DFT results

Within GGA-PBE, hexagonal Sr2Ag2AsBi (P-6m2) is found to have a ΔHf of -0.67 eV per atom.

Within PBE+U, hexagonal FeInCo4O7 (P63/mmc) is found to have a V/N of 12.3 Å3/atom.

As measured, unstrained Se (gray, helical chains, P3121) has a band gap of 1.84 eV. t-Se ((0001)-plane biaxial strain: -3.6%, cell clamped out of plane) was studied in r2SCAN+rVV10, where its calculated band gap Eg equals 0.92 eV.

In the lab, Ti2SrBaO6 (alloy, Pm-3m) shows a smallest direct gap of 3.96 eV (film, optical transmittance). Within r²SCAN, monoclinic Ti2SrBaO6 (Cm) ((001) plane strained biaxially by +4.5%) is found to have a calculated min. direct gap of 3.403 eV.

Experimentally, Ga2Ca (P63/mmc) has a formation enthalpy of -116 kJ/mol (give or take 0.05, at 298 K, by liquid-gallium solution calorimetry). Within TPSS, AlB2-type Ga2Ca (P6/mmm) is found to have a ΔHf of -0.51 eV per atom.

Within DFT-LDA, hexagonal ordered In0.5Al0.5N (P-6m2) (same cell size and shape as ScAlN2) is found to have an electron effective mass m* of 0.20 mₑ.

Within GGA-PBEsol, orthorhombic PtHfSi (Pnma) (same cell size and shape as TiPtSi) is found to have a density of states within about 0.4 eV of the Fermi energy of 0.205 states/eV per atom.

Within MACE-MPA-0 (machine-learned potential), monoclinic AgAu3Pd4 (C2/m) ((100) plane strained biaxially by +3%) is found to have a strain energy of 11.83 meV/atom and a mean biaxial stress (tension positive) of 3.424 GPa.

trigonal AuIn2Sb3 (P-3m1) was studied in revPBE+D3(BJ), where its ΔHf equals -0.01 eV per atom.

tetragonal CuCoTi2 (P4/mmm) (+2% [100] uniaxial strain) was studied in revPBE, where its density of states within about 0.2 eV of the Fermi energy equals 1.157 states/eV per atom and its average Fermi velocity equals 2.585 10⁵ m/s.

Experiment gives MgO (magnesia, Fm-3m) a band gap of 7.8 eV. sodalite-type MgO was studied in GW (G₀W₀@PBE), where its calculated band gap Eg equals 5.10 eV.

cubic IrMgSr2O6 (Fm-3m) ((001) plane strained biaxially by -3.6%) was studied in PET-OMat-S (machine-learned potential) (remark: not the ground state), where its V/N equals 12.1 Å3/atom.

Within r²SCAN, rhombohedral Al4C3 (R-3m) ((0001) plane strained biaxially by -1.5%) is found to have a calculated min. direct gap of 2.397 eV.

ZrSn3C4 (Pm) (at 3 GPa) was studied in GGA-PBEsol, where its V/N equals 14.7 Å3/atom.

In the lab, Ca2NH (Fd-3m) shows a volume of 16.28 Å³/atom (293 K, diffraction). Within PBE+D3, Ca2NH (P-3m1) is found to have a V/N of 16.2 Å3/atom.

Within WC, rhombohedral Al2BiLaO6 (R32) is found to have a V/N of 10.9 Å3/atom.

Measurements on Pb3Ca (Pm-3m) find a volume of 29.25 Å³/atom (diffraction). Within GGA-PBEsol, cubic Pb3Ca (Pm-3m) is found to have a V/N of 28.7 Å3/atom.

Within GGA-PBEsol, orthorhombic NbTiHfN3 (Cmmm) is found to have a ΔHf of -1.71 eV per atom.

Within AM05, rhombohedral In3GaZn2O8 (R-3m) is found to have a calculated band gap Eg of 1.46 eV.

When CuI (F-43m) is measured, the band gap is 3.12 eV (γ, zincblende, 0 K, direct). Within B3LYP, γ-CuI (F-43m) is found to have a calculated band gap Eg of 3.26 eV.

Measurements on NbLiO3 (R3c) find a volume of 10.62 Å³/atom (diffraction). ferroelectric NbLiO3 (R3c) was studied in MACE-MPA-0 (machine-learned potential), where its V/N equals 11.2 Å3/atom.

CdZn5Se6 (P3m1) was studied in Stillinger-Weber (force field), where its GH equals 28.72 GPa, its isotropic Young's modulus in the Voigt–Reuss–Hill (VRH) scheme equals 74.72 GPa, its elastic stiffness c11 equals 109.3 GPa, its elastic stiffness c12 equals 45.73 GPa, its elastic stiffness c13 equals 38.96 GPa and its elastic stiffness c33 equals 98.70 GPa.

In experiments on KO (Cmce), the volume is 19.10 Å³/atom (diffraction). Within PBEsol+D3, hexagonal KO (P-62m) is found to have a V/N of 17.3 Å3/atom.

hexagonal TaTiSi2 (P-6m2) (+2.4% [001] uniaxial strain) was studied in GGA-PBEsol, where its lowest zone-center optical phonon frequency (negative if imaginary) equals 135.2 cm-1.

orthorhombic NiFe3O4 (Pmmm) ((001) plane strained biaxially by +1%) was studied in GGA-PBEsol, where its longest O–neighbour distance in the first coordination sphere equals 2.136 Å and its strain perpendicular to the (001) plane equals -1.423 %.

Within GGA-PBE, monoclinic SnMgSi2O7 (C2) is found to have an electron effective mass m* of 0.45 mₑ.

Within GGA-PBE, B3 AlP is found to have a GH of 47.23 GPa, an isotropic Young's modulus in the Voigt–Reuss–Hill (VRH) scheme of 119.0 GPa, an elastic stiffness c11 of 125.3 GPa, an elastic stiffness c12 of 60.87 GPa and an elastic stiffness c44 of 61.06 GPa.

monoclinic SnBaP2O8 (C2/m) (-3% [010] uniaxial strain) was studied in GGA-PBE, where its longest Sn–neighbour distance in the first coordination sphere equals 2.067 Å and its average transverse strain equals 1.226 %.

trigonal Si8Ge3C3Sn2 (P3m1) (+1% [0001] uniaxial strain) was studied in PET-OMat-S (machine-learned potential), where its V/N equals 18.7 Å3/atom.

Within r²SCAN, a free-standing 2D crystal of SnSe (biaxial strain ε∥ = +3%) (remark: doubtful: it relaxed to a cell whose proportions differ from the given one's by over 8%) is found to have a strain energy of 10.34 meV/atom and an average in-plane stress (tensile positive) of 1.118 N/m.

Within GGA-PBEsol, trigonal ordered Ge0.5Si0.5O2 (P321) (+2% [0001] uniaxial strain) (remark: doubtful) is found to have a lattice constant c of 9.156 Å and a ⟨dNN⟩ of 1.685 Å.

trigonal ZrSi5C6 (P3m1) was studied in DFT-LDA, where its V/N equals 11.1 Å3/atom.